Calculated properties

Task: estimate the SevenNet-0 (machine-learned potential) result for Sr2RuSnO6 [I4/m] (+1.6% uniaxial strain along [001]).
Answer: volume 13 Å³ per atom

Task: estimate the DFT (PBE) result for ordered MgTe0.5S0.5 [P4/mmm, #123].
Answer: elastic constant C33 111.0 GPa, elastic constant C44 35.98 GPa, Poisson's ratio (Hill average) 0.229, longitudinal speed of sound in a polycrystal 5.256 km/s, transverse speed of sound in a polycrystal 3.115 km/s and elastic Debye temperature 363.8 K

Q: What does SevenNet-l3i5 (machine-learned potential) give for AgSiF6 [P-1]?
A: The volume is 13 Å³ per atom.

Task: estimate the DFT (PBEsol) result for HgF2 (mercuric fluoride) [Fm-3m, #225] (in the CdF2 lattice).
Answer: bulk modulus 153 GPa
In experiments on HgF2 (Fm-3m), the bulk modulus is 94.4 GPa (powder, high-pressure X-ray diffraction).

Q: What does DFT (LDA) give for ordered W0.5Mo0.5S0.5Se1.5 [P3m1, #156]?
A: The volume is 19 Å³ per atom.

Q: What does optB88-vdW give for SrVPb2 [I4/mmm, #139]?
A: The density of states within about 0.2 eV of the Fermi level is 0.954 states/eV per atom.

Q: What does DFT (PBE) give for Tl2LiInCl6 [P-3m1] (+1% uniaxial strain along [0001])?
A: The lattice constant a is 7.226 Å, the lattice constant c is 6.436 Å, the density is 4.241 g/cm³, the mean distance to the nearest neighbour is 2.708 Å, the shortest distance from In to its first shell of neighbours is 2.542 Å and the longest distance from In to its first shell of neighbours is 2.542 Å.

Q: What does PET-OMat-S (machine-learned potential) give for ZrGe3O8 [C222] (-0.5% biaxial strain in the (001) plane)?
A: The energy relative to the unstrained cell is 0.426 meV/atom and the mean in-plane stress, positive in tension is -1.139 GPa.

Q: What does MACE-MPA-0+D3(BJ) (machine-learned potential) give for HfSeTe [P2/m, #10] (+1.2% strain applied along the [100] axis)?
A: The volume is 27 Å³ per atom.

Task: estimate the DFT (PBEsol) result for MgSO4 (magnesium sulfate) [Cmcm, #63].
Answer: density 3.016 g/cm³, mean distance to the nearest neighbour 1.567 Å, lattice constant a 5.172 Å, lattice constant b 7.910 Å, lattice constant c 6.480 Å and mean distance from the S site to its 4 nearest neighbours 1.483 Å
In experiments on MgSO4 (Cmcm), the density is 2.96 g/cm³ (orthorhombic) and a = 5.175, b = 7.876, c = 6.495 Å (300 K, neutron powder diffraction, on the paper's own axes).

Task: estimate the rev-vdW-DF2 result for Cs2AuInBr6 [Fm-3m] (at 1 GPa).
Answer: calculated band gap 0.0 eV

Task: estimate the DFT (PBE) result for Mg3FeB8 [Cmmm, #65] (+0.5% (001) biaxial strain).
Answer: density of states within about 0.4 eV of the Fermi level 0.315 states/eV per atom, spin polarisation near the Fermi level -4.47 %, largest spin moment on one atom 1.625 μB, energy relative to the unstrained cell 0.525 meV/atom and mean in-plane stress, positive in tension 1.790 GPa

Task: estimate the DFT (PBEsol) result for a freestanding sheet of FeGaO2Cl2 (remark: not the ground state).
Answer: net magnetic moment 0.7 μB per atom

Q: What does HSE06@PBE give for SiGe5N8 [I-4]?
A: The calculated band gap is 3.4 eV.

Q: What does PBE+D3(BJ) give for ordered PtSSe0.5Te0.5 [Cm, #8]?
A: The lattice constant a is 11.68 Å, the lattice constant b is 3.748 Å, the lattice constant c is 11.69 Å, the density is 9.288 g/cm³, the mean distance to the nearest neighbour is 2.472 Å and the β of the conventional cell is 112.6 °.

Q: What does DFT (PBEsol) give for kalsilite (KAlSiO4) [P6_3, #173] (-3% (11-20) biaxial strain)?
A: The calculated band gap is 4.5 eV.

Task: estimate the PBE+D3(BJ) result for SnS2 [I-42d].
Answer: density 3.812 g/cm³, mean distance to the nearest neighbour 2.424 Å, lattice constant a 5.511 Å, lattice constant c 10.49 Å and shortest distance from Sn to another atom 2.424 Å
As measured, SnS2 (P-3m1) has a density of 4.6 g/cm³.

Q: What does DFT (r2SCAN) give for CaGe [Cmcm, #63] (remark: doubtful: it includes the strain energy of another functional's geometry)?
A: The formation energy is -0.7 eV per atom.

Q: What does DFT (PBEsol) give for Hf4C3N [Cmmm]?
A: The lattice constant a is 6.477 Å, the lattice constant b is 9.156 Å, the lattice constant c is 3.238 Å, the density is 13.21 g/cm³, the mean distance to the nearest neighbour is 2.286 Å and the shortest distance from Hf to its first shell of neighbours is 2.282 Å.

Task: estimate the DFT (PBE) result for YCd2 [P6/mmm, #191] (+1.5% (11-20) biaxial strain).
Answer: lattice constant a 4.976 Å, lattice constant c 3.551 Å, density 6.921 g/cm³, mean distance to the nearest neighbour 3.013 Å, shortest distance from Y to its first shell of neighbours 3.347 Å and longest distance from Y to its first shell of neighbours 3.551 Å

Task: estimate the DFT (PBE) result for Ta2O5 [Pmmn] (+1% biaxial strain in the (001) plane).
Answer: volume 14 Å³ per atom
Experiment gives unstrained Ta2O5 (Pmmm) a volume of 12.73 Å³/atom (diffraction).

Task: estimate the optB88-vdW result for Mn3SnO [P-4m2, #115].
Answer: volume 14 Å³ per atom

Task: estimate the DFT (PBE) result for cubic calcium zirconate [Pm-3m, #221] (initialized in Pm-3m symmetry).
Answer: calculated smallest direct gap 3.635 eV

Task: estimate the LAK result for Sr2HfPbO6 [C2/m, #12] (remark: doubtful: it includes the strain energy of another functional's geometry).
Answer: formation energy -2.9 eV per atom

Task: estimate the DFT (PBEsol) result for NiMo [P-6m2, #187] (remark: doubtful).
Answer: density of states within about 0.2 eV of the Fermi level 0.946 states/eV per atom

Task: estimate the MACE-MPA-0 (machine-learned potential) result for LuNbO4 (lutetium niobate) [Cmmm, #65].
Answer: bulk modulus 172 GPa

Q: What does GFN1-xTB (tight binding) give for In3P2As [P3m1]?
A: The elastic constant C44 is 17.68 GPa, the Poisson's ratio (Hill average) is 0.351, the Vickers hardness (empirical estimate) is 3.106 GPa, the longitudinal speed of sound in a polycrystal is 4.271 km/s, the transverse speed of sound in a polycrystal is 2.043 km/s and the elastic Debye temperature is 227.9 K.

Q: What does SevenNet-0 (machine-learned potential) give for ordered CsCdBr1.5Cl1.5 [R-3m, #166]?
A: The formation energy is -1.5 eV per atom.

Q: What does rigid-ion Morse (force field) give for TiSiO4 (titanium orthosilicate) [P2, #3] (-3.6% strain applied along the [010] axis)?
A: The energy relative to the unstrained cell is 5.564 meV/atom and the uniaxial stress, positive in tension is -2.917 GPa.

Q: What does SevenNet-0 (machine-learned potential) give for Ag3CuNi2Sn2 [P-4m2] (-1.6% biaxial strain in the (001) plane)?
A: The volume is 16 Å³ per atom.

Q: What does DFT (PBE) give for low cristobalite (silica)?
A: The calculated smallest direct gap is 5.511 eV.
Measurements on SiO2 (P42/mnm) find an optical gap of 8.75 eV (single crystal, 290 K, optical absorption threshold).

Q: What does DFT (PBE) give for Pb2ZrTiO6 [I4mm] (+1.6% uniaxial strain along [001])?
A: The calculated smallest direct gap is 2.744 eV.